Simulation summary

Q: What does PET-MAD-S 1.6 (machine-learned potential) give for rhombohedral Ti3HfN4 (#166)?
A: The V/N is 10.1 Å³/atom.

Q: What does GGA-PBEsol give for monoclinic NiPtIr2Si4 (#6) ((001) in-plane biaxial strain of -1%)?
A: The V/N is 13.7 Å³/atom.

Q: What does GGA-PBE give for GaAl3P2Sb2 (P-4m2) (+1% biaxial strain in the (001) plane)?
A: The V/N is 25.3 Å³/atom.

Task: estimate the r²SCAN result for LiCuGa2Se4 (I-4).
Answer: V/N 22.4 Å³/atom

Q: What does GGA-PBEsol give for orthorhombic Al2B2N3Sb (#38) (at 4 gigapascals)?
A: The V/N is 13.5 Å³/atom.

Task: estimate the LAK result for hexagonal SnGe (#186).
Answer: V/N 30.7 Å³/atom

Task: estimate the GGA-PBE result for tetragonal PdPt6Li (#123) (under uniaxial strain of -3% in the [001] direction).
Answer: V/N 14.9 Å³/atom

Task: estimate the PBE+D3(BJ) result for hexagonal In2SeS (#187).
Answer: V/N 27.9 Å³/atom

Q: What does GGA-PBE give for RhCu (Pmma) (+2.4% uniaxial strain along [010])?
A: The V/N is 13.3 Å³/atom.

Q: What does DFT-LDA give for cubic RuSi2 (#225)?
A: The V/N is 14.8 Å³/atom.

Q: What does PET-OMat-S (machine-learned potential) give for Tl2CrMnCl6 (P4/mmm) (-3% uniaxial strain along [100])?
A: The V/N is 25.1 Å³/atom.

Task: estimate the GGA-PBEsol result for bcc rubidium.
Answer: V/N 86.5 Å³/atom
Experimentally, it has a volume of 88.37 Å³/atom (77 K, diffraction).

Task: estimate the GGA-PBEsol result for zinc oxide (ZnO).
Answer: V/N 11.8 Å³/atom
As measured, it has a volume of 11.90 Å³/atom (298 K, diffraction).

Q: What does r²SCAN give for tetragonal HfTiCN (#123) ((100) in-plane biaxial strain of -0.8%)?
A: The V/N is 10.9 Å³/atom.

Q: What does DFT-LDA give for PbSnI4 (R-3m)?
A: The V/N is 38.7 Å³/atom.

Task: estimate the vdW-DF-C09 result for cubic SRO (remark: doubtful).
Answer: V/N 12.1 Å³/atom
Measurements on SrRuO3 (Pnma) find a volume of 12.08 Å³/atom (diffraction).

Task: estimate the GGA-PBEsol result for hexagonal Zn4CuAs3 (#187).
Answer: V/N 17.5 Å³/atom

Task: estimate the SevenNet-0+D3(BJ) (machine-learned potential) result for Si2GeO6 (C222).
Answer: V/N 14.7 Å³/atom

Task: estimate the PET-OMAD-S (machine-learned potential) result for monoclinic VTiTa2C4 (#10) ((010) in-plane biaxial strain of +2%).
Answer: V/N 10.4 Å³/atom

Task: estimate the r2SCAN+D3(BJ) result for trigonal selenium (Se) (#152) ((0001) in-plane biaxial strain of +1.5%).
Answer: V/N 27.2 Å³/atom
Experimentally, unstrained Se (P3221) has a volume of 27.10 Å³/atom (diffraction).

Task: estimate the MACE-MPA-0 (machine-learned potential) result for rhombohedral CoNiO2 (#166) ((0001) in-plane biaxial strain of +0.75%).
Answer: V/N 10.6 Å³/atom

Task: estimate the PET-MAD-S 1.6+D3(BJ) (machine-learned potential) result for YAl2BN4 (Cm) (at 6 GPa).
Answer: V/N 9.4 Å³/atom

Q: What does GGA-PBE give for L12 Ga3Sc?
A: The V/N is 17.5 Å³/atom.
Measurements on it find a volume of 17.17 Å³/atom (diffraction).

Q: What does PBE+D3(BJ) give for orthorhombic InB5P6 (#38)?
A: The V/N is 16.8 Å³/atom.

Q: What does MACE-MPA-0+D3(BJ) (machine-learned potential) give for rhombohedral Al3InO6 (#146)?
A: The V/N is 9.5 Å³/atom.

Q: What does MACE-MPA-0 (machine-learned potential) give for trigonal VHf5C4 (#164)?
A: The V/N is 14.5 Å³/atom.

Q: What does GFN1-xTB (tight binding) give for orthorhombic Al3PAs2 (#36) (under uniaxial strain of -1.5% in the [010] direction)?
A: The V/N is 21.3 Å³/atom.

Task: estimate the GGA-PBE result for Na2H2AsCl (Pm).
Answer: V/N 20.6 Å³/atom

Task: estimate the GFN1-xTB (tight binding) result for rhombohedral SnSi4Ge5 (#160) (under uniaxial strain of +1.6% in the [0001] direction).
Answer: V/N 24.2 Å³/atom

Task: estimate the MACE-MPA-0+D3(BJ) (machine-learned potential) result for orthorhombic Zn3MgO4 (#25).
Answer: V/N 12.1 Å³/atom

Q: What does rev-vdW-DF2 give for Ta (Im-3m)?
A: The V/N is 18.0 Å³/atom.
Experiment gives it a volume of 18.01 Å³/atom (diffraction).

Task: estimate the PET-OMat-S (machine-learned potential) result for CaF2-type cobalt disilicide.
Answer: V/N 12.8 Å³/atom
As measured, CoSi2 (Fm-3m) has a volume of 12.87 Å³/atom (diffraction).